Compound & Theory & C12 [GPa] & C44 [GPa] & Highest spin moment of any atom [μB] & experiment \\
\hline
bcc Fe & LDA & 196.6 & 153.0 & 2.013 & C12 135 GPa (bcc), C44 117 GPa (298 K, ambient conditions), ordered moment 2.2 μB (for Fe, polarized neutron diffraction) \\
fcc Ni & GGA-PBE & 158.7 & 129.9 & 0.627 & C12 150 GPa (10 MHz pulse-echo), C44 123.5 GPa (fcc, single crystal, 300 K), ordered moment 0.6 μB (fcc, for Ni, 0 K, neutron diffraction) \\